DFT results

InGa4AlN6 [P3, No. 143] by r2SCAN+D3(BJ) => mean atomic volume 12 Å^3/atom
Ru2BC3 [Fmm2, No. 42] by r²SCAN => mean atomic volume 9 Å^3/atom
FePdNi [I4mm, No. 107] by EAM (force field) => mean atomic volume 13 Å^3/atom
Ta3NbO10 [Cm, No. 8], -1.6% biaxial strain in the (001) plane by r²SCAN => mean atomic volume 14 Å^3/atom
C6N6O3 [P2_1, No. 4], at 6 GPa by r2SCAN+D3(BJ) => mean atomic volume 10 Å^3/atom
Fe3Ni5 [R-3m, No. 166], -1.6% biaxial strain in the (0001) plane by PET-OMat-S (machine-learned potential) => mean atomic volume 11 Å^3/atom
TiMo3Se6Te2 [Imm2], +1.5% biaxial strain in the (010) plane by rev-vdW-DF2 => mean atomic volume 22 Å^3/atom
Sr2Hg2As3 [C2/m, No. 12] by r²SCAN => mean atomic volume 27 Å^3/atom
Bi3S3O2 [I4/mmm] by HSE06+D3 => mean atomic volume 20 Å^3/atom; vs observed: volume 20.31 Å³/atom (diffraction)
zirconium monotelluride [P-6m2, No. 187] by GGA-PBEsol => mean atomic volume 23 Å^3/atom; vs observed: volume 23.68 Å³/atom (diffraction)
GdOCl [P4/nmm], -3% uniaxial strain along [001] by GAM => mean atomic volume 18 Å^3/atom
Ti2Ta2Se7Te [Pm, No. 6], -1% biaxial strain in the (001) plane by rev-vdW-DF2 => mean atomic volume 22 Å^3/atom
CaNiSi2 [P6_3/mmc, No. 194], +1% uniaxial strain along [0001] by PET-OMAD-S (machine-learned potential) => mean atomic volume 17 Å^3/atom
RuO2 [C2/m] by r²SCAN => mean atomic volume 11 Å^3/atom; vs observed: RuO2 (P42/mnm): volume 10.45 Å³/atom (diffraction)
NbCo2Ge [Fm-3m, No. 225] by DFT-LDA => mean atomic volume 12 Å^3/atom
SrY4Ag5 [P4/mmm, No. 123] by GGA-PBEsol => mean atomic volume 24 Å^3/atom